{"formula": "tetragonal scheelite BiVO4", "xc": "mBJ", "median energy of the optical transitions [eV]": 6.152}
{"formula": "2H-CrS2", "xc": "PBEsol+DMFT", "largest lasting moment of a d shell in the paramagnet [μB]": 0.098, "largest instantaneous moment of a d shell [μB]": 1.922}
{"formula": "wurtzite InAs", "sg": "P63mc", "xc": "rSCAN", "remark": "doubtful: the gap is so narrow that the bands may be crossed or inverted", "calculated band gap [eV]": 0.1, "measured": "InAs (wurtzite, P63mc): band gap = 0.48 eV (nanostructure, 10 K, polarized photocurrent spectroscopy)"}
{"formula": "BaLi2O2", "sg": "I4_1/amd", "xc": "r2SCAN", "volume [Å³ per atom]": 16}
{"formula": "Sc2SiSe", "sg": "Cmcm", "xc": "r2SCAN", "formation energy [eV per atom]": -1.4}
{"formula": "CoPtCu", "sg": "C2/m", "xc": "PBEsol", "volume [Å³ per atom]": 12}
{"formula": "Zr2WAu", "sg": "P4/mmm", "xc": "rev-vdW-DF2", "density of states within about 0.4 eV of the Fermi level [states/eV per atom]": 0.804}
{"formula": "B19 TiPd", "sg": "Pmma", "xc": "r2SCAN", "density of states within about 0.4 eV of the Fermi level [states/eV per atom]": 1.074}
{"formula": "Ni4SnBiSb2", "sg": "Pmm2", "case": "1 + 1 superlattice", "xc": "PBEsol", "formation energy [eV per atom]": -0.1}
{"formula": "Mn2AlGa", "sg": "P4/mmm", "xc": "r2SCAN", "net magnetic moment [μB per atom]": 1.4}
{"formula": "LuAgTe2", "sg": "P-3m1", "xc": "PET-OMat-S (machine-learned potential)", "formation energy [eV per atom]": -0.8}
{"formula": "Co2Ni2SnSi", "sg": "Pmc21", "case": "1 + 1 superlattice", "xc": "MS1", "net magnetic moment [μB per atom]": 0.4}
{"formula": "ordered MgS0.25Se0.75", "sg": "I-42m", "xc": "GLLB-SC", "remark": "doubtful", "hole mass (harmonic mean over directions) [m_e]": 0.687}
{"formula": "ordered Ba0.5Sr0.5Sb2", "sg": "Pm", "case": "(1+1) SL", "xc": "r2SCAN", "formation energy [eV per atom]": -0.8}
{"formula": "Ca2CuZn4Ge3", "sg": "P-4m2", "xc": "PET-OMAD-S (machine-learned potential)", "elastic constant C44 [GPa]": 11.12, "Poisson's ratio (Hill average)": 0.354, "longitudinal speed of sound in a polycrystal [km/s]": 4.139, "transverse speed of sound in a polycrystal [km/s]": 1.965, "elastic Debye temperature [K]": 251.9}
{"formula": "Hf3Nb3Si2", "sg": "R32", "case": "(1+1) SL", "xc": "MACE-MPA-0 (machine-learned potential)", "bulk modulus [GPa]": 177}